InSbS$_{4}$ (Cmmm), at 6 GPa
functional: GGA-PBEsol
a-axis lattice constant: 8.102 angstrom
lattice parameter b: 8.400 angstrom
c lattice constant: 3.812 angstrom
mass per unit volume: 4.669 g/cm3
average nearest-neighbor distance ⟨d$_{NN}$⟩: 2.476 angstrom
shortest S–neighbor distance in the first coordination shell: 2.454 angstrom

KCdNiF₆ (Imma, No. 74)
functional: PBE+U
a-axis lattice constant: 7.217 angstrom
lattice parameter b: 7.523 angstrom
c lattice constant: 9.795 angstrom

MoReSe4 (P-6m2)
functional: PBE+D3(BJ)
a-axis lattice constant: 3.264 angstrom
c lattice constant: 12.63 angstrom
mass per unit volume: 8.522 g/cm3
average nearest-neighbor distance ⟨d$_{NN}$⟩: 2.527 angstrom

Sr4PtO6 (R-3c), -2% uniaxial strain along [1-100]
functional: GGA-PBEsol
a-axis lattice constant: 9.570 angstrom
c lattice constant: 11.91 angstrom
mass per unit volume: 6.675 g/cm3
average nearest-neighbor distance ⟨d$_{NN}$⟩: 2.234 angstrom
shortest Sr–neighbor distance in the first coordination shell: 2.443 angstrom
distance from strontium to the furthest atom in its first coordination sphere: 2.758 angstrom
lab value: unstrained Sr4PtO6 (R-3c): a = 9.74, c = 11.9 Å (diffraction)

PHF2 (P212121), +1% biaxial strain in the (001) plane
functional: r2SCAN+D3(BJ)
a-axis lattice constant: 4.310 angstrom
lattice parameter b: 6.158 angstrom
c lattice constant: 7.488 angstrom
mass per unit volume: 2.339 g/cm3
average nearest-neighbor distance ⟨d$_{NN}$⟩: 1.508 angstrom
shortest F–neighbor distance in the first coordination shell: 1.600 angstrom

Ag4CuInSn2 (Pm)
functional: r²SCAN
a-axis lattice constant: 5.829 angstrom
lattice parameter b: 4.551 angstrom
c lattice constant: 5.877 angstrom
mass per unit volume: 9.023 g/cm3
average nearest-neighbor distance ⟨d$_{NN}$⟩: 2.778 angstrom
lattice parameter β (conventional cell): 90.55 deg

rhombohedral Sb (R$\bar{3}$m), at 3 GPa
functional: GGA-PBEsol
a-axis lattice constant: 4.265 angstrom
c lattice constant: 10.70 angstrom
mass per unit volume: 7.195 g/cm3
average nearest-neighbor distance ⟨d$_{NN}$⟩: 2.916 angstrom
shortest Sb–neighbor distance in the first coordination shell: 2.916 angstrom
distance from antimony to the furthest atom in its first coordination sphere: 2.916 angstrom
lab value: Sb (A7, alpha-arsenic type, R-3m) at ambient pressure: a = 4.3, c = 11.252 Å; Sb (grey, R-3m) at ambient pressure: density = 6.68 g/cm³ (293 K)

WMoS$_{3}$Se (P3m1), -1% biaxial strain parallel to (0001)
functional: PBE+D3(BJ)
a-axis lattice constant: 3.149 angstrom
c lattice constant: 12.33 angstrom
mass per unit volume: 7.135 g/cm3
average nearest-neighbor distance ⟨d$_{NN}$⟩: 2.419 angstrom
shortest S–neighbor distance in the first coordination shell: 2.391 angstrom
distance from sulfur to the furthest atom in its first coordination sphere: 2.407 angstrom